At the DFT (LDA) level, the (110) surface of MgCO3 (space group Pnma) (7.0 Å film) (remark: doubtful: it includes the strain energy of another functional's geometry) shows a surface energy of 1.04 J/m2. At the DFT-PBEsol level, Sc2AlGaO6 (space group R3, rhombohedral) shows a density of 4.531 g/cm³, a mean distance to the nearest neighbour of 1.957 Å, a mean distance from Al to its 6 nearest neighbours of 1.943 Å and a mean distance from Ga to its 6 nearest neighbours of 2.038 Å. According to DFT-PBEsol, a Bi_{Ti} center in Ti2HfCN2 (space group P-3m1, trigonal) (1 in every 8 substituted) has a substitution energy of 8.18 eV. At the PBE+D3(BJ) level, a nanosheet of 4H-SnS2 (1L) shows a cleavage energy of 0.32 J/m2. According to DFT-PBE, cubic SrTiO3 (space group Pm-3m, cubic) has a lattice constant a of 3.937 Å. Measurements on SrTiO3 (Pm-3m) find a = 3.905 Å (cubic perovskite, single crystal, XRD). At the DFT-PBE level, the (001) surface plane of CoFe (space group Imma, orthorhombic) (16.1 Å thick layer) shows a net magnetic moment of 2.25 μB/atom. According to DFT-PBEsol, a nanosheet of AlGa3TeSeS2 has a mean in-plane Young's modulus of the sheet of 70.47 N/m and an energy of mixing from Ga4TeSeS2 and Al4TeSeS2 as such sheets of -25.18 meV/atom. At the DFT-PBE level, MgCd2ZnS4 (space group Amm2, orthorhombic) shows a transverse speed of sound in a polycrystal of 2.042 km/s and an elastic Debye temperature of 234.6 K. At the DFT-HSE06 level, a neutral V_{P} center (site 3 of 3) in Al4P3As (space group Cm, monoclinic) (32-atom simulation cell) (remark: doubtful) shows a net spin moment of the cell of 0.000 μB and a largest spin moment on one atom of 0.000 μB. According to DFT-PBEsol, a neutral H_{i} center in phenacite-type Ge3N4 (28-site supercell, μ_N at the N-rich limit) (remark: doubtful: it includes the strain energy of another functional's geometry) has a formation energy of 1.50 eV. At the DFT-PBE level, β-AgAlO2 shows a calculated band gap of 0.84 eV. Experiment gives AgAlO2 (Pna21) a band gap of 2.95 eV (powder). At the DFT-r2SCAN level, the (010) surface plane of HgP4 (space group P2_1/c, monoclinic) (7.8 Å thick layer) shows a mean distance to the nearest neighbour of 2.266 Å, a distance between the film's outermost nuclei of 6.957 Å and a shortest distance between two atoms of 2.153 Å.